Measurements on CuAu (P4/mmm) find a volume of 14.39 Å³/atom (diffraction). L10 CuAu [P4/mmm] was studied in r²SCAN, where its atomic volume equals 14.5 A^3/atom.
Y2AlGe2 [P4/mbm] was studied in r²SCAN, where its atomic volume equals 21.1 A^3/atom.
Within HSE06, Ba2TiO3(TeO3) [R3m] is found to have an atomic volume of 15.3 A^3/atom.
Experimentally, CaNb2O4 (Pbcm) has a volume of 12.55 Å³/atom (diffraction). Within r²SCAN, CaNb2O4 [Pbcm] is found to have an atomic volume of 12.6 A^3/atom.
germanium arsenide (GeAs) [P2/m] was studied in optB86b-vdW, where its atomic volume equals 25.3 A^3/atom.
Within r²SCAN+rVV10, RbTl2TaSe4 [I-42m] is found to have an atomic volume of 31.8 A^3/atom.
Within r²SCAN+rVV10, VSbO4 [I41/amd] is found to have an atomic volume of 13.4 A^3/atom.
Within r²SCAN+rVV10, KCuP [P63/mmc] is found to have an atomic volume of 22.2 A^3/atom.
Tc3Al [P4/mmm] was studied in r²SCAN, where its atomic volume equals 14.1 A^3/atom.
AgCd2NbF6 [P-31m] was studied in r²SCAN+rVV10, where its atomic volume equals 15.4 A^3/atom.
Within PBEsol, Pt3Hg [P4/mmm] is found to have an atomic volume of 16.1 A^3/atom.
CoCuAl2 [Fm-3m] was studied in r²SCAN, where its atomic volume equals 12.2 A^3/atom.